Computed values

When ScAl3O6 in Cm is calculated with DFT-PBE, the volume is 9.9 Å³ per atom.

We ran PET-OMAD-S (machine-learned potential) on TaMo2CN2 in P-6m2 and found that its volume is 10.2 Å³ per atom.

When CdCu2HfO4 in C2/m, #12 (+2% biaxial strain in the (001) plane) is calculated with DFT-PBE, the volume is 14.8 Å³ per atom.

We ran MACE-MPA-0 (machine-learned potential) on Al5Ti3 in Pmmm, #47 (-1.5% biaxial strain in the (001) plane) and found that its volume is 15.7 Å³ per atom.

When In2Li2S3Se in C2, #5 is calculated with DFT-PBEsol, the volume is 23.2 Å³ per atom.

We ran PET-OMAD-S (machine-learned potential) on ZrTiN2 in P-6m2 (+0.75% biaxial strain in the (0001) plane) and found that its volume is 10.6 Å³ per atom.

We ran DFT-PBE on O6RuSr2Ti in I4/m, #87 and found that its volume is 12.2 Å³ per atom.

When AlB5N3P3 in Amm2, #38 is calculated with PBE+D3(BJ), the volume is 12.5 Å³ per atom.

When LuGaYN3 in Imm2 is calculated with PET-OMat-S (machine-learned potential), the volume is 12.8 Å³ per atom.

When AsAuLi2Te4 in P-42m, #111 (-1.6% biaxial strain in the (110) plane) is calculated with DFT-PBEsol, the volume is 29.3 Å³ per atom.

We ran DFT-PBEsol on ordered Hf0.25Zr0.75N in C2/m, #12 (-2.4% uniaxial strain along [100]) and found that its volume is 11.6 Å³ per atom.

When K6O7Si2 in P21/c, #14 (+1.6% uniaxial strain along [010]) is calculated with PET-OMAD-S (machine-learned potential), the volume is 16.9 Å³ per atom. As measured, unstrained K6O7Si2 (P21/c) has a volume of 17.05 Å³/atom (diffraction).

When GeInPd2 in Pmn21, #31 is calculated with DFT-r2SCAN, the volume is 17.6 Å³ per atom.

When CdMg3O6Zn2 in Cm, #8 (+1% biaxial strain in the (001) plane) is calculated with SevenNet-0 (machine-learned potential), the volume is 13.1 Å³ per atom.

We ran DFT-PBEsol on O6ScTi2Y in P21/c, #14 and found that its volume is 11.5 Å³ per atom.

When AsBaLi in P-6m2, #187 (+2.4% biaxial strain in the (0001) plane) is calculated with SevenNet-l3i5 (machine-learned potential), the volume is 28.8 Å³ per atom.